According to DFT (r2SCAN), La2PtN2 [I4/mmm] has a cell volume per atom of 17.9 Å^3/atom.
According to r²SCAN+rVV10, monoclinic Sn₃S₂I₂ [#12] has a cell volume per atom of 31.5 Å^3/atom.
According to DFT (r2SCAN), orthorhombic HoNiSn₂ [#62] has a cell volume per atom of 21.3 Å^3/atom.
At the DFT (r2SCAN) level, BaRh(SO4)2 [P-1] shows a cell volume per atom of 14.1 Å^3/atom.
In the lab, Mn2Au (I4/mmm) shows a volume of 15.76 Å³/atom (diffraction). At the DFT (r2SCAN) level, tetragonal Mn₂Au [#139] shows a cell volume per atom of 15.6 Å^3/atom.
According to DFT (r2SCAN), Rb3Ag2O4 [Cmcm] has a cell volume per atom of 20.6 Å^3/atom.
At the DFT (r2SCAN) level, monoclinic Mg₂Rh₃Ir₃B₄ [#6] shows a cell volume per atom of 12.5 Å^3/atom.
According to DFT (r2SCAN), tetragonal TiPdPtCu [#119] has a cell volume per atom of 14.2 Å^3/atom.
According to DFT (r2SCAN), Sc4CoGa3 [P4/mmm] has a cell volume per atom of 17.9 Å^3/atom.
According to DFT (r2SCAN), tetragonal ScNb₄Ru₅ [#123] has a cell volume per atom of 15.9 Å^3/atom.
According to DFT (r2SCAN), hexagonal Mg₃Pt₃In₂ [#193] has a cell volume per atom of 18.8 Å^3/atom.
At the DFT (r2SCAN) level, monoclinic Hf₄Ti₂Al₃N₃ [#15] shows a cell volume per atom of 14.8 Å^3/atom.
According to DFT (r2SCAN), tetragonal Zr₂VRh [#123] has a cell volume per atom of 18.3 Å^3/atom.
At the DFT (r2SCAN) level, cubic Dy₃Rh₄Ge₁₃ [#223] shows a cell volume per atom of 17.9 Å^3/atom.
At the DFT (r2SCAN) level, Ca3Hf3WN8 [R-3m] shows a cell volume per atom of 13.3 Å^3/atom.
According to DFT (r2SCAN), tetragonal LaRuPdGe₂ [#119] has a cell volume per atom of 19.0 Å^3/atom.
At the DFT (r2SCAN) level, YCoZnGe2 [Pmma] shows a cell volume per atom of 17.0 Å^3/atom.
According to DFT (r2SCAN), rhombohedral K₃VO₃Se [#161] has a cell volume per atom of 22.3 Å^3/atom.
Experimentally, Ho2Au (Pnma) has a volume of 25.34 Å³/atom (diffraction). According to DFT (r2SCAN), orthorhombic Ho₂Au [#62] has a cell volume per atom of 25.4 Å^3/atom.
According to DFT (r2SCAN), tetragonal CuAg₃Zn₁₂ [#123] has a cell volume per atom of 14.4 Å^3/atom.
According to DFT (r2SCAN), tetragonal Ru₂SiB₂ [#139] has a cell volume per atom of 10.3 Å^3/atom.
At the DFT (r2SCAN) level, rhombohedral Rb₂Cd₃ZnF₁₂ [#166] shows a cell volume per atom of 18.1 Å^3/atom.
According to DFT (r2SCAN), Sr2CdNpO6 [P21/c] has a cell volume per atom of 14.8 Å^3/atom.
According to r²SCAN+U, trigonal CsCrW₂O₈ [#164] has a cell volume per atom of 18.9 Å^3/atom.
At the r²SCAN+rVV10 level, orthorhombic Ba₂CeZnSe₅ [#36] shows a cell volume per atom of 29.1 Å^3/atom.
At the r²SCAN+U level, monoclinic CuRhAsO₆ [#9] shows a cell volume per atom of 10.3 Å^3/atom.
At the DFT (r2SCAN) level, hexagonal Ir₂HfSn [#194] shows a cell volume per atom of 18.0 Å^3/atom.
According to DFT (r2SCAN), cubic Ra₂ScPaO₆ [#225] has a cell volume per atom of 16.1 Å^3/atom.
At the r²SCAN+rVV10 level, orthorhombic TlCoPaSe₃ [#63] shows a cell volume per atom of 25.2 Å^3/atom.
According to DFT (r2SCAN), trigonal CaNbVO₆ [#163] has a cell volume per atom of 12.5 Å^3/atom.
At the DFT (r2SCAN) level, LaSnS3 [Pnma] shows a cell volume per atom of 22.8 Å^3/atom.
According to DFT (r2SCAN), tetragonal AcOsAl₄Si₂ [#123] has a cell volume per atom of 19.0 Å^3/atom.